Computed values

Yb2Ni12P7 (P-6)
functional: HSE06+D3
spin moment per Ni atom: 0.26 Bohr magnetons

Fe$_3$Al$_2$Si$_3$O$_{12}$ garnet
functional: LAK
V/N: 10 Å³/atom
lab value: volume 9.57 Å³/atom (293 K, diffraction)